Computed values

According to GAM, AuBiTe₂ (R3̄m) (remark: without LO-TO splitting) has a maximum zone-center phonon frequency (no LO-TO splitting) of 100 1/cm.

According to GGA-PBEsol, GaAl2BP4 (R3m) (+1.2% biaxial strain in the (0001) plane) (remark: without LO-TO splitting) has a maximum zone-center phonon frequency (no LO-TO splitting) of 718 1/cm.

At the GGA-PBEsol level, ScVB4 (Immm) (on the lattice of ScTaB4) shows an electron-phonon coupling constant λ of 0.139 and an average distance an electron travels between collisions at room temperature of 17.09 nm.

At the AM05 level, CaAl₂Te₄ (I422) shows a mh* (harmonic average over directions) of 0.491 m₀.

At the rSCAN level, CsCdSb (P63/mmc) shows a me* of 0.03 m₀.

According to WC, Ni₅Al₃ (Cmmm) ((010) plane strained biaxially by +3%) has a density of electronic states g(E) within roughly 0.2 eV on either side of the Fermi level of 0.465 states/eV per atom.

At the GGA-PBEsol level, Sc3InBN5 (Imm2) (remark: without LO-TO splitting) shows a maximum zone-center phonon frequency (no LO-TO splitting) of 670 1/cm.

According to GGA-PBEsol, Pb₂CdSSe₂ (I4mm) has an E_f of -0.50 eV atom⁻¹.

At the r²SCAN level, BeZnSi₂Sb₂P₂ (C2) shows a vL (polycrystal) of 5.789 km/s, a polycrystalline transverse sound velocity of 3.445 km/s and a Debye temperature from elastic constants of 407.6 K.

According to r²SCAN, B₄PAsSb₂ (Pmm2) has a unit cell dimension a of 3.501 Å, a cell length b of 3.504 Å, a c of 9.967 Å, a crystal density of 5.332 g cm⁻³, an avg. NN distance rNN of 2.124 Å and a shortest P–neighbor distance in the first coordination shell of 2.047 Å.

According to HSE, Ca122 (CaFe₂As₂) (P3̄m1) (remark: not the ground state) has a density of electronic states g(E) within roughly 0.2 eV on either side of the Fermi level of 0.229 states/eV per atom, a spin polarization near EF of -26.37 % and a largest atomic spin magnetic moment of 3.554 Bohr magnetons. Experiment gives CaFe2As2 (orthorhombic low-temperature phase, Fmmm) an ordered moment of 0.8 μB (single crystal, for Fe, neutron diffraction).

At the PET-MAD-S 1.6 (machine-learned potential) level, KNaCaSn (F-43m) shows an isotropic shear modulus μ (Hill approximation) of 14.41 GPa, a Young's modulus (Voigt–Reuss–Hill average) of 35.76 GPa, a single-crystal elastic constant C11 of 39.11 GPa, a single-crystal elastic constant C12 of 14.99 GPa, a single-crystal elastic constant C44 of 16.22 GPa and a ν (Hill average) of 0.241.

At the r2SCANh level, Ga2S2Se (Imm2) shows a calculated band gap of 1.70 eV.

At the SevenNet-l3i5 (machine-learned potential) level, Li2SiSe3 (Cc) (remark: without LO-TO splitting) shows a maximum zone-center phonon frequency (no LO-TO splitting) of 461 1/cm.

According to r2SCAN+rVV10, Pt₅Pb (Cmmm) (at the lattice parameters of Pt₅Ga) has a density of electronic states g(E) within roughly 0.2 eV on either side of the Fermi level of 0.801 states/eV per atom.

According to GGA-PBEsol, ordered ZnS₀.₅Se₀.₅ (P4̄m2) (at 4.5 gigapascals) has a cell volume per atom of 19.7 Å^3/atom.

At the r²SCAN level, MoBiAs (Cmc21) (remark: without LO-TO splitting) shows a maximum zone-center phonon frequency (no LO-TO splitting) of 252 1/cm.

At the vdW-DF2 level, strontium gallate (SrGa₂O₄) (P2₁) shows a cell volume per atom of 15.7 Å^3/atom. When SrGa2O4 (P21/c) is measured, the volume is 14.42 Å³/atom (diffraction).

According to DD-PBE0, fluorine (F) (I4/m) has a calculated minimum direct energy gap of 13.23 eV.

According to PBEsol+D3(BJ), ordered HgS₀.₅Te₀.₅ (P3m1) has a cell volume per atom of 28.9 Å^3/atom.

At the DFT-LDA level, Ag₂SiTeO₆ (R3) (remark: doubtful: it includes the strain energy of another functional's geometry) shows an E_f of -1.48 eV atom⁻¹.

According to GGA-PBEsol, sellaite (magnesium fluoride) has a calculated band gap of 6.92 eV. As measured, it has a band gap of 12.0 eV.

At the r²SCAN level, Li₂ZnSnTe₄ (I4̄2m) shows a cell volume per atom of 31.2 Å^3/atom.

According to r2SCAN+SOC, HfMoTi₂Si₄ (Pm) has a density of electronic states g(E) within roughly 0.2 eV on either side of the Fermi level of 0.490 states/eV per atom.

At the GGA-PBEsol level, Ti3Nb3Al2C4 (P3m1) shows an electrical resistivity at 300 K of 37.0 μΩ cm.

According to DFT-LDA, BiSeBr (P21/m) (+2.25% shear strain between [010] and [100]) (remark: without LO-TO splitting) has a maximum zone-center phonon frequency (no LO-TO splitting) of 186 1/cm. In experiments on BiSeBr (Pnma), the highest zone-centre phonon is 180 cm⁻¹ (film, Raman).

At the GGA-PBEsol level, KRbCu₂ZrTe₄ (P2) shows a polycrystalline transverse sound velocity of 1.672 km/s and a Debye temperature from elastic constants of 178.3 K.

At the PET-OMat-S (machine-learned potential) level, In2Ga3As3Sb2 (R3m) (remark: without LO-TO splitting) shows a maximum zone-center phonon frequency (no LO-TO splitting) of 238 1/cm.

According to PET-OMAD-S (machine-learned potential), aluminum arsenide (AlAs) (P4₂/mnm) has a cell volume per atom of 24.0 Å^3/atom. Measurements on AlAs (F-43m) find a volume of 22.67 Å³/atom (diffraction).

According to WC, CsZnP (P63/mmc) has a me* of 0.33 m₀.

At the PBE0+SOC level, Pb3SnS2Se2 (Cmmm) shows a calculated band gap of 0.28 eV.

According to r2SCAN+rVV10, ZrTiSnS₆ (P3m1) (remark: doubtful) has a me* of 0.95 m₀.